DFT results

With mTASK, we obtain for orthorhombic Al8P5As3 [Amm2, #38] a calculated band gap E_g of 2.58 eV. With r2SCAN+D3(BJ), we obtain for rhombohedral LaMgGeI [R-3m, #166] a ΔH_f of -1.22 eV per atom. With r²SCAN, we obtain for monoclinic AcLaTl2Te3Se [C2/m, #12] ((001) in-plane biaxial strain of -1%) an effective mass of electrons of 0.75 mₑ. With GFN1-xTB (tight binding), we obtain for InN [F-43m] (at 5 GPa) a volume of 16.4 Å3/atom. In the lab, InN (P63mc) at ambient pressure shows a volume of 15.39 Å³/atom (diffraction). With LDA, we obtain for rock-salt aluminium nitride (uniaxial strain ε = -3% along [110]) an effective mass of electrons of 0.37 mₑ. Calculations on tetragonal Sc2NiCu2 [I4/mmm, #139] with PBEsol yield a ΔH_f of -0.34 eV per atom. Calculations on monoclinic La3NOS2 [C2/m, #12] with MACE-MPA-0+D3(BJ) (machine-learned potential) yield a ΔH_f of -2.54 eV per atom. With PBEsol, we obtain for trigonal Ta2MoSiC4 [P3m1, #156] a DOS within ~0.2 eV of E_F of 0.517 states/eV per atom. Calculations on orthorhombic Cu2SnSiP4 [Fmm2, #42] with PET-OMAD-S (machine-learned potential) yield an energy difference ΔE with respect to the I-4 ordered configuration of -8.853 meV atom⁻¹. Calculations on monoclinic NaLa2TaO6 [P2_1/c, #14] ((100) in-plane biaxial strain of +1.6%) with PBEsol yield a volume of 14.0 Å3/atom. Calculations on orthorhombic CoPd5 [Cmmm, #65] (under 7.5 GPa) with PBEsol+DMFT yield a largest persistent d-electron local moment in the paramagnet of 1.914 μB and a max. instantaneous d moment of 2.010 μB. Calculations on orthorhombic NiIr5 [Cmmm, #65] ((001) in-plane biaxial strain of +1%) with LDA yield a DOS within ~0.2 eV of E_F of 1.291 states/eV per atom. With optB88-vdW, we obtain for monoclinic ZrSeTe [C2/m, #12] a volume of 29.4 Å3/atom. With PET-OMat-S (machine-learned potential), we obtain for tetragonal Fe2PtNi3 [P4/mmm, #123] a Voigt–Reuss–Hill shear modulus of 78.74 GPa, a VRH Young's modulus of 207.8 GPa, a C11 of 333.8 GPa, a C12 of 86.39 GPa, a C13 of 158.5 GPa and a C33 of 253.5 GPa. With PBEsol, we obtain for tetragonal Sc4FeAl3 [P4/mmm, #123] ((001) in-plane biaxial strain of +0.8%) a volume of 17.8 Å3/atom. With HSE06, we obtain for hexagonal Ti2NbRuN4 [P-6m2, #187] a calculated band gap E_g of 0.00 eV.